Simulation summary

lanthanum monotelluride (LaTe) (P6_3/mmc) by r²SCAN+rVV10 → mean atomic volume 34.5 Å3/atom [experiment: LaTe (Fm-3m): volume 33.32 Å³/atom (diffraction)]
MoP2O7 (P2_1) by r²SCAN+U → saturation magnetic polarisation Js 0.17 T
HgThCl6 (R-3) by r²SCAN+rVV10 → E above hull 82 meV/atom, cohesion energy 3.72 eV/atom, mass density 4.78 g/cm3, spin-orbit-corrected formation energy per atom -1.847 eV/atom
CsCuPuCl6 (C2) by r²SCAN+U+rVV10 → ⟨V_Bader⟩(Cs) 37.5 Å^3, ⟨V_Bader⟩(Cu) 14.4 Å^3, ⟨V_Bader⟩(Pu) 18.1 Å^3, ⟨V_Bader⟩(Cl) 32.5 Å^3